First-principles data

Task: estimate the LDA result for a (10$\bar{1}$0)-oriented surface of melonite (NiTe$_2$) (film thickness 16.6 Å).
Answer: work function 5.00 eV
In experiments on NiTe2 (P-3m1), the work function is 4.5 eV (single crystal, (0001) face, 300 K, low-energy cutoff in two-photon photoemission).

Q: What does revTPSS give for an In substitutional on Si ($\mathrm{In_{Si}}$) in rhombohedral ZrSiC$_2$ [R3m] (substitution level 1/7) (remark: doubtful: it includes the strain energy of another functional's geometry)?
A: The substitution energy is 1.80 eV.

Task: estimate the PBE result for rhombohedral Al$_3$GaO$_6$ [R$\bar{3}$].
Answer: density 4.267 g/cm³, mean distance to the nearest neighbour 1.879 Å, lattice constant a 4.929 Å, lattice constant c 13.69 Å, mean distance from Al to its 6 nearest neighbours 1.942 Å and mean distance from Ga to its 6 nearest neighbours 2.017 Å

Task: estimate the MACE-MPA-0 (machine-learned potential) result for a (100)-oriented surface of orthorhombic TiGeO$_4$ [Pmn2$_1$] (film thickness 8.7 Å).
Answer: surface energy 1.31 J/m2

Q: What does PBE+D3(BJ) give for a Bi substitutional on Sn ($\mathrm{Bi_{Sn}}$) (site 4 of 4) in trigonal ZrSn$_4$S$_8$Se$_2$ [P3m1] (x_Bi = 8.33%)?
A: The calculated widest gap near the Fermi level is 0.209 eV and the calculated gap between filled and empty levels is 0.000 eV.

Q: What does PBE give for a (101)-oriented surface of gamma-ZrH (film thickness 10.9 Å)?
A: The distance between the film's outermost nuclei is 9.796 Å and the shortest distance between two atoms is 1.996 Å.

Q: What does MS2 give for a P substitutional on C ($\mathrm{P_{C}}$) (next to 1 Si and 3 Ti) in rhombohedral TiSiC$_2$ [R3m] (substitution level 1/14) (remark: doubtful: it includes the strain energy of another functional's geometry)?
A: The substitution energy is 0.94 eV.

Task: estimate the rVV10 result for a sheet of Sn2Ge2H.
Answer: work function 4.61 eV

Task: estimate the PET-OMAD-S (machine-learned potential) result for a (11$\bar{2}$0)-oriented surface of wurtzite InP (film thickness 4.2 Å).
Answer: surface energy 0.57 J/m2
Measurements on InP (F-43m) find a surface energy of 0.86 J/m² ((110) face, fracture surface energy).

Q: What does LDA give for monoclinic AuSn$_4$ [C2/c]?
A: The density of states within about 0.4 eV of the Fermi level is 0.412 states/eV per atom.

Task: estimate the PBE result for a (100)-oriented surface of beta-NaFeO2-type ZnGeN$_2$ (film thickness 5.4 Å).
Answer: ionization energy 5.70 eV

Q: What does r²SCAN give for an isolated sheet of ScBiSSeTe?
A: The mean electron mass is 0.42 m_e.

Q: What does r²SCAN give for a (001)-oriented surface of ullmannite-type PdSbTe (film thickness 10.0 Å)?
A: The work function is 4.65 eV.

Task: estimate the PBE result for a (11$\bar{2}$0)-oriented surface of wurtzite SiGe [P6$_3$mc] (film thickness: 7.9 Å, termination: H).
Answer: surface energy relative to the bulk and H2 molecules 0.239 J/m²

Q: What does GW (G0W0 from PBE) give for monoclinic TiSiN$_2$O [P2$_1$]?
A: The calculated band gap is 4.16 eV.

Task: estimate the r2SCAN+D3(BJ)-ATM result for orthorhombic Ti$_2$SiGeO$_8$ [Immm].
Answer: mean electron mass 0.75 m_e

Task: estimate the rev-vdW-DF2 result for an isolated sheet of rhombohedral C [R$\bar{3}$m] (4 monolayers).
Answer: lowest optical phonon at the zone centre (negative if imaginary) -34.26 cm⁻¹

Task: estimate the MACE-MPA-0 (machine-learned potential) result for CsPbI$_2$Br perovskite [P4/mmm] (remark: doubtful: the cell and its end members may not have kept one structure).
Answer: energy of mixing from CsPbBr3 and CsPbI3 in the Pm-3m structure -1.365 meV/atom

Task: estimate the r²SCAN result for a neutral La monovacancy ($\mathrm{V_{La}}$) in trigonal La$_2$O$_2$Se [P$\bar{3}$m1] (relative to the pure elements, supercell of 30 atoms) (remark: doubtful: it includes the strain energy of another functional's geometry).
Answer: defect formation energy 12.19 eV

Task: estimate the PBEsol result for cubic BaSrSbVO$_6$ [F$\bar{4}$3m].
Answer: lattice constant a 8.000 Å

Task: estimate the PET-OMat-S (machine-learned potential) result for the (11-20) surface of Co2NiSi6 [P-3m1] (7.5 Å film).
Answer: surface energy 1.54 J/m2

Q: What does LAK give for rhombohedral MoAl$_5$ [R$\bar{3}$c]?
A: The density of states within about 0.4 eV of the Fermi level is 0.235 states/eV per atom.

Q: What does LDA give for orthorhombic TiNiSi [Pnma]?
A: The density of states within about 0.4 eV of the Fermi level is 0.538 states/eV per atom.

Task: estimate the HSE06@PBE result for a (10$\bar{1}$0)-oriented surface of hexagonal InAlO$_3$ [P6$_3$/mmc] (film thickness 11.3 Å).
Answer: electron affinity 3.88 eV